Compound  Space group  lab value  Method  Remark  Volume [Å³/atom]
tetragonal Cd₂SrGe₂  #139  volume = 24.18 Å³/atom (diffraction)  r2SCAN  -  23.9
LuY2FeCo8  R3m  -  PBEsol  -  13.7
monoclinic PbInTe  #12  -  rVV10  -  39.5
monoclinic Pb₃SnBa₂Te₆  #8  -  PBEsol  -  35.8
rhombohedral Ni₂FeMn  #160  -  SevenNet-l3i5 (machine-learned potential)  -  10.7
Cs3RbBr4F4  Amm2  -  PBEsol  -  29.1
tetragonal InPt₂Sc₃  #123  -  r2SCAN  -  19.4
hexagonal BiGaTi₃Zr₃Sb  #174  -  r2SCAN  -  20.3
monoclinic Ti₃ZrB₂  #8  -  HISS  -  13.8
monoclinic In₃Au₃S₃TeSe₂  #8  -  PBEsol  -  26.8
rhombohedral Ru₃Ta  #166  -  r2SCAN+SOC  -  14.5
orthorhombic ZnHgSSe  #17  -  PET-MAD-S 1.6 (machine-learned potential)  -  24.3
tetragonal YSiGeTaO₈  #119  -  MACE-MPA-0 (machine-learned potential)  -  11.9
La5Ir2  C2/c  -  MACE-MPA-0 (machine-learned potential)  -  30.8
monoclinic SrSiF  #12  -  PET-MAD-S 1.6+D3(BJ) (machine-learned potential)  -  19.7
cubic PtS (platinum(II) sulfide)  #225  PtS (P42/mmc): volume = 18.36 Å³/atom (diffraction)  PBEsol  -  15.4
kesterite Cu2ZnSiS4  I-4  Cu2ZnSiS4 (Pmn21): volume = 18.26 Å³/atom (296 K, diffraction)  r2SCAN  -  17.9
monoclinic Sb₄O₂S₂TeSe  #8  -  rev-vdW-DF2  -  23.7
cubic IrSrSi  #198  -  PET-MAD-S 1.6 (machine-learned potential)  -  22.6
Ba2Sr2O3  Cmm2  -  N12  -  28.4
pyrophyllite dehydroxylate (Al₂Si₄O₁₁)  -  volume = 13.06 Å³/atom (diffraction)  MACE-MPA-0+D3(BJ) (machine-learned potential)  -  13.2
La3Co  Pnma  -  PBEsol  -  27.6
rhombohedral Ag₂TeCl₆  #148  -  PET-MAD-S 1.6+D3(BJ) (machine-learned potential)  -  25.2
monoclinic Bi₃TeSe₃  #11  -  r2SCAN  -  33.0
ZrRhSb  F-43m  -  HSE06  -  20.5
monoclinic AgAu₅Pd₆  #10  -  PET-MAD-S 1.6 (machine-learned potential)  -  16.3
Hf3O  P6322  -  SG4  -  16.7
tetragonal SnSc₃O  #127  -  SevenNet-l3i5 (machine-learned potential)  doubtful  17.1
ScZrRh6  P4/mmm  -  r2SCAN  -  15.0
MgIn2SiO6  I4/m  -  LDA  -  9.7
tetragonal Pb₄SSe₃  #123  -  GFN1-xTB (tight binding)  -  25.3
MnCo2Ni12  C2/m  -  MACE-MPA-0 (machine-learned potential)  -  11.0